trigonal Ga$_3$AlAsSb$_3$ [P3m1, no. 156] (-2% biaxial strain in the (10-10) plane) was studied in DFT-PBE, where its theoretical band-gap energy equals 0.0 eV. hexagonal WMo$_3$Te$_8$ [P$\bar{6}$m2, no. 187] (+3% uniaxial strain along [1-100]) was studied in HSE06@PBE, where its theoretical band-gap energy equals 1.0 eV. Within PBEsol+D3, trigonal Zn$_2$SSe [P3m1, no. 156] (+0.75% biaxial strain in the (0001) plane) is found to have a theoretical band-gap energy of 1.7 eV. Within HSE06@PBE, tetragonal SrCaS$_2$ [P4/mmm, no. 123] is found to have a theoretical band-gap energy of 3.6 eV. Within DFT-PBE, RuCuAl4 [Cmmm] (+1% biaxial strain in the (100) plane) is found to have a theoretical band-gap energy of 0.0 eV. Within TPSS, trigonal Hf$_2$ZrO$_6$ [P$\bar{3}$m1, no. 164] is found to have a theoretical band-gap energy of 3.7 eV. trigonal GaInN$_2$ [P3m1, no. 156] was studied in HSE06@PBE, where its theoretical band-gap energy equals 1.2 eV. Measurements on In0.5Ga0.5N (alloy, wurtzite, P63mc) find a band gap of 1.75 eV (film, 295 K, optical absorption). tetragonal HfZr$_3$O$_8$ [I$\bar{4}$2m, no. 121] was studied in HSE06@PBE, where its theoretical band-gap energy equals 6.2 eV. Within GW (G0W0 from PBE), rock-salt PbTe [Fm-3m] is found to have a theoretical band-gap energy of 1.1 eV. As measured, it has a band gap of 0.31 eV (cubic, 298 K). rhombohedral Zr$_4$CN$_3$ [R$\bar{3}$m, no. 166] was studied in DFT-PBE, where its theoretical band-gap energy equals 0.0 eV. tetragonal BaTiO$_3$ [P4mm, no. 99] (+1% uniaxial strain along [001], other dimensions held) was studied in GW (G0W0 from PBEsol), where its theoretical band-gap energy equals 3.4 eV. In experiments on unstrained BaTiO3 (perovskite, P4mm), the band gap is 3.3 eV (approximate). wurtzite InN [P63mc] (+1.5% biaxial strain in the (0001) plane, other dimensions held) was studied in PBE+D3(BJ), where its theoretical band-gap energy equals 0.0 eV. Measurements on unstrained InN (P63mc) find a band gap of 0.7 eV (approximate). Within HSEsol, Ca3Ti2SnO9 [Cm] is found to have a theoretical band-gap energy of 4.4 eV. Within HSE06@PBE, tetragonal In$_5$AlP$_6$ [P$\bar{4}$m2, no. 115] is found to have a theoretical band-gap energy of 1.7 eV. Within HSE06@PBE, hexagonal La$_2$O$_2$S (-1.2% biaxial strain in the (11-20) plane) is found to have a theoretical band-gap energy of 4.3 eV. Within DFT-PBEsol, tetragonal Cs$_2$AuSbCl$_6$ [P4/mmm, no. 123] is found to have a theoretical band-gap energy of 0.0 eV. Within DFT-PBE, rhombohedral PbSnTe$_2$ [R$\bar{3}$m, no. 166] is found to have a theoretical band-gap energy of 0.4 eV. Within optB88-vdW, GeSi2N4 [Pm] (+3% uniaxial strain along [100], other dimensions held) is found to have a theoretical band-gap energy of 3.6 eV. Within hybrid DFT (HSE06), ZrTiO4 [I-4m2] is found to have a theoretical band-gap energy of 3.6 eV. Experimentally, ZrTiO4 (alloy, Pbcn) has a band gap of 3.65 eV (diffuse reflectance at room temperature). trigonal MgCd$_2$Zn$_3$O$_6$ [P3m1, no. 156] (+1% biaxial strain in the (0001) plane) was studied in DFT-PBE, where its theoretical band-gap energy equals 0.3 eV. B1 CaSe (+3.38% shear strain between [001] and [110]) was studied in GW (G0W0 from PBE), where its theoretical band-gap energy equals 3.5 eV. Experimentally, unstrained CaSe (Fm-3m) has a band gap of 3.85 eV. Within DFT-PBEsol, a sheet of WS$_2$ (+2% biaxial strain in its plane) is found to have a theoretical band-gap energy of 0.0 eV. CsCl-type LuHg was studied in DFT (r2SCAN), where its theoretical band-gap energy equals 0.0 eV. Within PBEsol+SOC, SnGeSe2 [R-3m] (remark: doubtful: the gap is so narrow that the bands may be crossed or inverted) is found to have a theoretical band-gap energy of 0.1 eV. Within PW91, monoclinic Ag$_3$CuPd$_2$Sn$_2$ [Pm, no. 6] is found to have a theoretical band-gap energy of 0.0 eV. Within HSEsol, tetragonal Ba$_2$FeNbO$_6$ [P4/mmm, no. 123] (at 7.5 GPa) is found to have a theoretical band-gap energy of 0.0 eV. Within PBE+D3(BJ), ZrPtS4 [P2/m] is found to have a theoretical band-gap energy of 0.6 eV. Within GFN1-xTB (tight binding), trigonal PbGe$_7$ [P3m1, no. 156] (at 2 GPa) is found to have a theoretical band-gap energy of 0.0 eV. orthorhombic NbW$_2$MoSe$_8$ [Pmm2, no. 25] (+1.5% uniaxial strain along [001]) was studied in PBE+D3(BJ), where its theoretical band-gap energy equals 0.0 eV. trigonal Zn$_8$S$_5$Se$_3$ [P3m1, no. 156] was studied in HSE06@PBE, where its theoretical band-gap energy equals 2.6 eV. orthorhombic Y$_2$GaSn$_2$As [Amm2, no. 38] (-0.8% uniaxial strain along [100]) was studied in DFT-PBE, where its theoretical band-gap energy equals 0.0 eV. Within r2SCAN+rVV10, hexagonal AlBN$_2$ [P$\bar{6}$m2, no. 187] is found to have a theoretical band-gap energy of 2.9 eV.